{"compound": "InSc3N4", "space_group": "#139", "system": "at 4.5 GPa", "method": "r2SCAN", "remark": "without LO-TO splitting", "highest-frequency Γ mode without LO–TO splitting [cm⁻¹]": 545}
{"compound": "PtSb2", "space_group": "#225", "expt.": "PtSb2 (Pa-3): highest zone-centre phonon 202 cm⁻¹ (single crystal, 295 K, far-infrared reflectivity)", "method": "MACE-MPA-0 (machine-learned potential)", "remark": "without LO-TO splitting", "highest-frequency Γ mode without LO–TO splitting [cm⁻¹]": 118}
{"compound": "In5AlAs2Sb4", "space_group": "P3m1", "system": "on the lattice of Ga5AlAs2Sb4", "method": "MACE-MPA-0 (machine-learned potential)", "remark": "without LO-TO splitting", "highest-frequency Γ mode without LO–TO splitting [cm⁻¹]": 353}
{"compound": "A15 Cr3Si", "method": "r2SCAN", "remark": "without LO-TO splitting", "highest-frequency Γ mode without LO–TO splitting [cm⁻¹]": 430}
{"compound": "In2Cs", "space_group": "#74", "method": "PBEsol", "remark": "without LO-TO splitting", "highest-frequency Γ mode without LO–TO splitting [cm⁻¹]": 114}
{"compound": "CdBa3N2O", "space_group": "#123", "system": "on the lattice of Ba3CoN2O", "method": "r2SCAN", "remark": "without LO-TO splitting", "highest-frequency Γ mode without LO–TO splitting [cm⁻¹]": 626}
{"compound": "RuScCa2O6", "space_group": "#225", "method": "r2SCAN", "remark": "not the ground state; without LO-TO splitting", "highest-frequency Γ mode without LO–TO splitting [cm⁻¹]": 877}
{"compound": "Al2GaN3", "space_group": "#156", "system": "+2% biaxial strain in the (0001) plane", "method": "PBEsol", "remark": "without LO-TO splitting", "highest-frequency Γ mode without LO–TO splitting [cm⁻¹]": 757}
{"compound": "wurtzite BeO", "space_group": "#186", "system": "+1% biaxial strain in the (10-10) plane", "expt.": "unstrained BeO (bromellite, P63mc): highest zone-centre phonon 1097 cm⁻¹ (Raman)", "method": "r2SCAN", "remark": "without LO-TO splitting", "highest-frequency Γ mode without LO–TO splitting [cm⁻¹]": 881}
{"compound": "AlZn2Ag3", "space_group": "#65", "method": "PBEsol", "remark": "without LO-TO splitting", "highest-frequency Γ mode without LO–TO splitting [cm⁻¹]": 246}
{"compound": "GaIr2Ti", "space_group": "#225", "method": "rev-vdW-DF2", "remark": "without LO-TO splitting", "highest-frequency Γ mode without LO–TO splitting [cm⁻¹]": 228}
{"compound": "Cu2AgAsS4", "space_group": "#31", "method": "MACE-MPA-0 (machine-learned potential)", "remark": "without LO-TO splitting", "highest-frequency Γ mode without LO–TO splitting [cm⁻¹]": 312}
{"compound": "Ag4HfMg", "space_group": "#65", "system": "at 3 GPa", "method": "SevenNet-l3i5 (machine-learned potential)", "remark": "without LO-TO splitting", "highest-frequency Γ mode without LO–TO splitting [cm⁻¹]": 230}
{"compound": "AgPtMg2", "space_group": "#123", "method": "PET-OMAD-S (machine-learned potential)", "remark": "without LO-TO splitting", "highest-frequency Γ mode without LO–TO splitting [cm⁻¹]": 283}
{"compound": "Hf2Al2O7", "space_group": "#12", "method": "r2SCAN", "remark": "without LO-TO splitting", "highest-frequency Γ mode without LO–TO splitting [cm⁻¹]": 920}
{"compound": "NbGaO4", "space_group": "#216", "method": "BEEF-vdW", "remark": "without LO-TO splitting", "highest-frequency Γ mode without LO–TO splitting [cm⁻¹]": 989}
{"compound": "In4TeSe2S", "space_group": "#8", "method": "PET-MAD-S 1.6+D3(BJ) (machine-learned potential)", "remark": "without LO-TO splitting", "highest-frequency Γ mode without LO–TO splitting [cm⁻¹]": 271}
{"compound": "In5AlP4As2", "space_group": "P3m1", "method": "PBEsol", "remark": "without LO-TO splitting", "highest-frequency Γ mode without LO–TO splitting [cm⁻¹]": 426}
{"compound": "In2ScAlO6", "space_group": "R-3", "method": "PET-OMat-S (machine-learned potential)", "remark": "without LO-TO splitting", "highest-frequency Γ mode without LO–TO splitting [cm⁻¹]": 644}
{"compound": "NbTa2AsP2", "space_group": "#38", "system": "-3% uniaxial strain along [001], other dimensions held", "method": "HSE06", "remark": "without LO-TO splitting", "highest-frequency Γ mode without LO–TO splitting [cm⁻¹]": 398}
{"compound": "ZnIrFeHf", "space_group": "#216", "system": "on the lattice of TiFeIrZn", "method": "LDA", "remark": "without LO-TO splitting", "highest-frequency Γ mode without LO–TO splitting [cm⁻¹]": 243}
{"compound": "Ti3N4", "space_group": "#166", "system": "on the lattice of Hf3N4", "method": "r2SCAN", "remark": "without LO-TO splitting", "highest-frequency Γ mode without LO–TO splitting [cm⁻¹]": 565}
{"compound": "SnCu2Au3", "space_group": "#155", "method": "PET-OMat-S (machine-learned potential)", "remark": "without LO-TO splitting", "highest-frequency Γ mode without LO–TO splitting [cm⁻¹]": 208}
{"compound": "Pt5PdCo2", "space_group": "#139", "system": "+2.4% uniaxial strain along [001], other dimensions held", "method": "EAM (force field)", "remark": "without LO-TO splitting", "highest-frequency Γ mode without LO–TO splitting [cm⁻¹]": 220}